DFT results

At the r²SCAN level, Ti8C3N4 (P4332) shows a formation energy of -1.55 eV/atom.
At the r²SCAN level, Sc₄GeSe₃ (I4/mmm) shows a bulk modulus of 85 GPa.
According to r²SCAN, K₂BeS₂ (Ibam) has a density of 2.14 g/cm³, an energy above competing phases of -44 meV/atom and a cohesive energy of 3.62 eV/atom.
According to PBEsol, LiTi₂B₆ (C2/m) has a shear modulus of 186 GPa and a Young's modulus of 426 GPa.
According to r2SCAN+rVV10, SiB₃₁P₃₂ (R3m) has a formation energy of -0.43 eV/atom.
At the r²SCAN level, orthorhombic barium disilicide shows a formation energy of -0.45 eV/atom. In the lab, it shows a formation enthalpy of -140 kJ/mol (powder, Knudsen effusion vapour pressures).
At the r²SCAN level, a Hf₄Ir₂Pd₂Sn₂SbAs(101̄1) slab (R3m) (remark: may be polar) shows a surface energy of 1.90 J/m2.
At the HSE06 level, Li₂SrBr₄ (Cmc2₁) shows a calculated band gap of 5.54 eV.
According to r²SCAN, CrTi5N6 (C2/m) has a volume of 9.4 Å³/atom.
According to r²SCAN, Cu₇Ge₂ (Im3̄m) has a density of 8.85 g/cm³, an energy above competing phases of 55 meV/atom, a cohesive energy of 3.83 eV/atom and a states at Fermi level of 0.26 per eV per atom.
According to HSE06 with spin-orbit coupling, K₂BiSbTe₄ (R3̄m) has an excess of the least direct gap over the band gap by HSE06 with spin-orbit coupling of 0.30 eV and a narrowing of HSE06's band gap by spin-orbit coupling of 0.51 eV.
At the r2SCAN+rVV10 level, AgGa15O16F16 (P2) shows a volume of 10.7 Å³/atom.